Formula; Space group; System; Functional; Remark; Result; measured
cubic Cr3AlN; Pm-3m, #221; on the lattice of Cr3GaN; LDA; -; "density of states within about 0.2 eV of the Fermi level 1.031 states/eV per atom; shear modulus (Hill average) 126.2 GPa; Young's modulus (Hill average) 329.4 GPa; elastic constant C11 547.3 GPa; elastic constant C12 147.6 GPa; elastic constant C44 92.03 GPa"; -
monoclinic Pt4Ni4Ge3Si5; Pm, #6; -; MACE-MPA-0 (machine-learned potential); -; bulk modulus 154 GPa; -
copper; -; -; EAM (force field); -; energy relative to the hcp structure -7.92 meV/atom; -
VNbSe4; Cmmm; +2% biaxial strain in the (001) plane, other dimensions held; MS2; -; "density of states within about 0.2 eV of the Fermi level 0.522 states/eV per atom; spin polarisation near the Fermi level 50.26 %; largest spin moment on one atom 1.532 μB"; -
orthorhombic RuNbO4; Cmmm, #65; -; PET-OMat-S (machine-learned potential); -; volume 12 Å³ per atom; -
Pd2NiB3; Cmcm; +3% uniaxial strain along [010]; PBE; -; density of states within about 0.4 eV of the Fermi level 0.308 states/eV per atom; -
orthorhombic BTO; -; -; PBEsol; -; "lowest optical phonon at the zone centre (negative if imaginary) -70.20 cm⁻¹; mean electronic relative permittivity 6.124; long-wavelength refractive index (mean over directions) 2.475"; "refractive index = 2.395 (orthorhombic, at 589 nm, least principal value); BaTiO3 (P4mm): electronic permittivity = 5.4"
orthorhombic Al6PAs3Sb2; Pmm2, #25; -2.4% uniaxial strain along [010]; MACE-MPA-0+D3(BJ) (machine-learned potential); -; volume 24 Å³ per atom; -
tetragonal sodium sulphide; P4_2/mnm, #136; -; r²SCAN+D3(BJ); -; "mean distance to the nearest neighbour 2.663 Å; lattice constant a 6.006 Å; lattice constant c 4.396 Å; mean distance from the Na site to its first shell of neighbours 2.663 Å"; -
cubic Sr2GaSbO6; Fm-3m, #225; -; GLLB-SC; -; calculated smallest direct gap 3.164 eV; -
ZrZn2Ge; P4/mmm; -; SevenNet-0 (machine-learned potential); -; formation energy -0.4 eV per atom; -
KCuZrS3; Cmcm; -1% biaxial strain in the (100) plane; PBE; -; volume 22 Å³ per atom; -
tetragonal CoFeN2; P-4m2, #115; +2.4% biaxial strain in the (001) plane, other dimensions held; PBEsol; -; "density of states within about 0.2 eV of the Fermi level 0.686 states/eV per atom; mean Fermi velocity 3.251 10⁵ m/s; energy relative to the unstrained cell 19.44 meV/atom; mean in-plane stress, positive in tension 13.35 GPa"; -
cubic CdAu3; Pm-3m, #221; -; PBE; -; "mean distance to the nearest neighbour 2.977 Å; lattice constant a 4.210 Å; mean distance from the Cd site to its 12 nearest neighbours 2.977 Å"; -
TiNF; F-43m; on the lattice of HfNF; HSE06; -; calculated band gap 2.8 eV; -
CaCu5-type SrPt5; -; -; AM05; -; density of states within about 0.2 eV of the Fermi level 0.588 states/eV per atom; -
tetragonal Sr2ScS3F; I4mm, #107; at 1.5 GPa; revPBE; -; calculated band gap 1.8 eV; -
B2 nickel monoaluminide; -; -; MS2; -; "density of states within about 0.2 eV of the Fermi level 0.411 states/eV per atom; mean Fermi velocity 7.382 10⁵ m/s; shear modulus (Hill average) 81.86 GPa; Young's modulus (Hill average) 213.0 GPa; elastic constant C11 229.0 GPa; elastic constant C12 153.6 GPa"; shear modulus = 76 GPa, Young's modulus = 188 GPa (polycrystal, 298 K), C11 = 199 GPa, C12 = 137 GPa
hexagonal LiFe2Tl; P6_3/mmc, #194; -; PBE; doubtful: it includes the strain energy of another functional's geometry; formation energy 0.5 eV per atom; -
perovskite KTO; -; -1% biaxial strain in the (001) plane; PBEsol; -; volume 12 Å³ per atom; unstrained KTaO3 (Pm-3m): volume = 12.69 Å³/atom (298 K, diffraction)
tetragonal Hf2GeSiO8; I-4, #82; -; PBEsol; -; volume 10 Å³ per atom; -
Al2PCl; R-3m; -; PET-OMat-S (machine-learned potential); -; "elastic constant C11 76.18 GPa; elastic constant C12 34.04 GPa; elastic constant C13 35.72 GPa; elastic constant C33 78.41 GPa; elastic constant C44 -1.46 GPa"; -
monoclinic Co2Ni2SiGe3; Pm, #6; -; r2SCAN; -; volume 13 Å³ per atom; -
trigonal Al3NAs2; P3m1, #156; -; PBE0; doubtful: the run may have ended in a false, metastable or unconverged electronic or spin state; calculated smallest direct gap 0.385 eV; -
alpha-GeTe; R3m; +2.4% uniaxial strain along [0001], other dimensions held; PBE; -; lowest optical phonon at the zone centre (negative if imaginary) 123.0 cm⁻¹; -
orthorhombic RbB3C5; Amm2, #38; -; PBE; -; volume 15 Å³ per atom; -
NbMoSe4; -; sheet, +0.8% biaxial strain in its plane; PBE; -; "density of states within about 0.2 eV of the Fermi level 0.620 states/eV per atom; energy relative to the unstrained cell 1.208 meV/atom; mean in-plane stress, positive in tension 0.868 N/m"; -
B5AlSb6; Cm; -; PBE; doubtful; electron effective mass 0.30 electron masses; -
Pb3Zr2TiO9; Pm; -; PBE; doubtful: it includes the strain energy of another functional's geometry; formation energy -2.4 eV per atom; -
monoclinic Bi3AsSeTe5; Cm, #8; -; GFN1-xTB (tight binding); without LO-TO splitting; highest zone-center phonon 199 cm⁻¹; -
monoclinic BiSbSeTe2; Cm, #8; -2% biaxial strain in the (001) plane; PET-MAD-S 1.6+D3(BJ) (machine-learned potential); -; volume 31 Å³ per atom; -
MgCd4ZnS6; P3m1; -1.2% biaxial strain in the (10-10) plane; vdW-DF2; -; hole mass (harmonic mean over directions) 0.483 m_e; -